Computed values

## B1 S3 Y1 [C2/m]
DFT (r2SCAN) results
remark: doubtful: two programs disagree under PBEsol
electron effective mass m*: 1.07 m_e

## Ba1 La2 Pt1 [R3m]
DFT (r2SCAN) results
mass per unit volume: 6.106 g cm⁻³
average nearest-neighbour interatomic distance: 3.274 angstrom
a: 4.339 angstrom
unit-cell parameter c: 30.54 angstrom
avg. NN distance at the Pt site (6 neighbors): 2.937 angstrom

## C4 Mo1 Si2 W1 [P3m1]
WC results
calculated Eg: 0.0 eV

## Al1 B2 [P6/mmm], +1% axial strain in the [0001] direction
HISS results
remark: without LO-TO splitting
top zone-centre optical mode: 1044 cm⁻¹
observed: unstrained Al1 B2 (hexagonal Al1 B2-type, P6/mmm): highest zone-centre phonon 980 cm⁻¹ (Raman scattering)

## HgBe2ZnS2Se2 [Cmm2]
hybrid DFT (HSE06) results
formation energy per atom: -0.7 eV/atom

## Cr1 Na2 Te4 Ti1 [P2/m]
DFT (r2SCAN) results
spin polarisation in the vicinity of the Fermi level: 99.97 %
largest local spin magnetic moment μ_spin: 3.445 Bohr magnetons

## Al1 In1 P2 [I-42d]
DFT (r2SCAN) results
a: 5.691 angstrom
unit-cell parameter c: 11.33 angstrom
mass per unit volume: 3.689 g cm⁻³
average nearest-neighbour interatomic distance: 2.419 angstrom
average distance from In to its 4 nearest neighbors: 2.553 angstrom

## Ag2GaBS4 [I-4]
DFT (r2SCAN) results
remark: without LO-TO splitting
top zone-centre optical mode: 603 cm⁻¹

## Ba4SiGeO4Se4 [Pm]
DFT (r2SCAN) results
low-frequency dielectric constant: 12

## MgCdZn2Te4 [R3m]
DFT (PBEsol) results
Debye temperature ΘD from the average sound velocity: 191.4 K

## Cd1 Hg3 S3 Se1 [R3m]
hybrid DFT (HSE06) results
calculated smallest direct gap: 0.328 eV
directionally averaged hole effective mass (harmonic mean): 0.128 m_e

## Hg1 Ni2 Pt8 Zn1 [I4/mmm]
DFT (PBEsol) results
calculated Eg: 0.0 eV

## SrAg2SiSTe3 [Cm]
hybrid DFT (HSE06) results
remark: without LO-TO splitting
top zone-centre optical mode: 508 cm⁻¹

## Al2 As2 In3 N3 [R3m]
PET-OMat-S (machine-learned potential) results
wavenumber of the lowest-lying optical phonon at the Brillouin zone centre (negative if imaginary): 30.98 cm⁻¹

## Al4 Cu1 In1 O8 [F-43m]
BEEF-vdW results
remark: doubtful: it includes the strain energy of another functional's geometry
formation energy per atom: -2.5 eV/atom

## Cd1 Hg1 Se3 Zn1 [Cc], +1% axial strain in the [010] direction
PET-OMat-S (machine-learned potential) results
wavenumber of the lowest-lying optical phonon at the Brillouin zone centre (negative if imaginary): 28.06 cm⁻¹

## Al1 Hf1 Se1 [P4/nmm]
DFT (PBEsol) results
mean atomic volume: 19 Å³ per atom

## Co1 Sn1 Zn2 [P63/mmc]
BLYP results
calculated Eg: 0.0 eV

## Ba5 S2 Se4 Sr1 [C2/m]
DFT (PBEsol) results
formation energy per atom: -2.1 eV/atom

## Ba1 Pb1 Sr2 Te4 [P2/m]
DFT (PBEsol) results
low-frequency dielectric constant: 21

## As7 Ga2 In5 [I-4m2]
PBEsol+D3(BJ) results
remark: doubtful: it includes the strain energy of another functional's geometry
formation energy per atom: -0.2 eV/atom

## L12 Fe3Pt [Pm-3m], +1.2% isotropic strain within the (110) plane
hybrid DFT (HSE06) results
mean density of states in a window of roughly ±0.2 eV centred on EF: 0.319 states/eV per atom
spin polarisation in the vicinity of the Fermi level: -47.67 %
largest local spin magnetic moment μ_spin: 3.313 Bohr magnetons
observed: unstrained Fe3Pt (Cu3Au type, Pm-3m): ordered moment 2.7 μB (for Fe, 4.2 K, atomically ordered)

## Co6 Ga1 Pb4 Zn1 [P6/mmm]
PET-OMat-S (machine-learned potential) results
mean atomic volume: 18 Å³ per atom

## Bi1 Mn2 [P4/nmm]
PBEsol+DMFT results
remark: not the ground state
largest long-lived d-shell local moment in the paramagnetic state: 3.736 Bohr magnetons
largest instantaneous d-shell magnetic moment: 3.833 Bohr magnetons

## Li1 Na1 O2 [P-6m2]
hybrid DFT (HSE06) results
mean atomic volume: 11 Å³ per atom

## Au1 La1 Se2 [Pnnm]
DFT (PBEsol) results
bulk modulus B: 44 GPa

## Ag4 Eu1 Sb2 [R-3m]
MACE-MPA-0 (machine-learned potential) results
mean atomic volume: 23 Å³ per atom
observed: volume 22.72 Å³/atom (295 K, diffraction)

## Bi2 Mg6 N1 P1 [Fm-3m]
r²SCAN+rVV10 results
calculated smallest direct gap: 0.958 eV

## Cd2 Hg1 S4 Sn1 [Pmm2]
r²SCAN+SOC results
formation energy per atom: -0.5 eV/atom

## Ge1 Si3 Sn2 [P3m1], -0.75% isotropic strain within the (0001) plane
DFT (PBEsol) results
calculated Eg: 0.0 eV

## Ge1 S8 Si3 [P1]
HSE06+D3(BJ) results
directionally averaged hole effective mass (harmonic mean): 1.350 m_e
highest Γ-point phonon frequency of the simulation cell: 609.6 cm⁻¹
ΔE_mix vs. P21/c SiS2 and P21/c GeS2: 0.697 meV per atom

## Cd1 I4 Na2 [Cmmm]
r²SCAN+D3(BJ)-ATM results
mean atomic volume: 36 Å³ per atom